[optB86b-vdW] Ti4GaSi (space group #97) (remark: doubtful: it includes the strain energy of another functional's geometry): E_form = -0.50 eV per atom
[DFT (LDA)] AlTaO4 (space group #216) (remark: doubtful: it includes the strain energy of another functional's geometry): E_form = -3.12 eV per atom
[HSEsol] linzhiite (FeSi2), +1% [001] uniaxial strain (remark: without LO-TO splitting): highest Γ-point phonon frequency = 571 cm^-1
[rVV10] CoNiTe4 (space group #10): V/N = 24.0 Å^3/atom
[GFN1-xTB (tight binding)] GaAl2PAs2 (space group I-4m2), +3.6% biaxial strain in the (001) plane: energy relative to the unstrained structure = 14.28 meV/atom, average in-plane normal stress (+ tensile, − compressive) = 2.689 GPa
[DFT-PBEsol] HgPbS (space group Pmn21): lowest q = 0 optical phonon frequency ν_opt (minus sign if imaginary) = 10.53 cm^-1
[r²SCAN+D3(BJ)+SOC] Ag2HgGeTe4 (space group #82), under biaxial strain of +0.75% in the (001) plane: V/N = 31.8 Å^3/atom
[DFT (r2SCAN)] LaNiAl4Ge2 (space group R-3m), -1% biaxial strain in the (0001) plane: mean density of states in a window of roughly ±0.2 eV centred on EF = 0.192 states/eV per atom, energy relative to the unstrained structure = 2.436 meV/atom, average in-plane normal stress (+ tensile, − compressive) = -2.069 GPa
[DFT-PBEsol] Ge2Sn4SiC (space group #38), -0.8% [100] uniaxial strain: mean density of states in a window of roughly ±0.2 eV centred on EF = 0.202 states/eV per atom, energy relative to the unstrained structure = 0.276 meV/atom, uniaxial tensile stress (negative in compression) = -0.506 GPa
[DFT (r2SCAN)] ordered Sc0.5In0.5N (space group #115), +1.5% [001] uniaxial strain: energy relative to the unstrained structure = 0.777 meV/atom, uniaxial tensile stress (negative in compression) = 1.195 GPa
[hybrid DFT (HSE06)] ordered Mg0.5Zn0.5Pt3 (space group #225): bulk modulus = 220 GPa
[DFT-PBEsol] In2SbN (space group #115) (remark: doubtful: the cell and its end members may not have kept one structure): mixing energy relative to InSb and InN in the F-43m structure = 299.3 meV/atom
[DFT (r2SCAN)] C40 WSi2, +0.8% [11-20] uniaxial strain (remark: without LO-TO splitting): highest Γ-point phonon frequency = 423 cm^-1; vs experiment: WSi2 (I4/mmm): highest zone-centre phonon 450 cm⁻¹ (film, Raman scattering)
[r²SCAN+SOC] ordered Mo0.375W0.625 (space group #25), same cell size and shape as Nb3W5: mean density of states in a window of roughly ±0.2 eV centred on EF = 0.386 states/eV per atom
[hybrid DFT (HSE06)] CaLa2Se3 (space group P-3m1): bulk modulus = 63 GPa
[vdW-DF3-opt1] TaPt2Al (space group P4/mmm): Debye temperature derived from elastic moduli = 272.9 K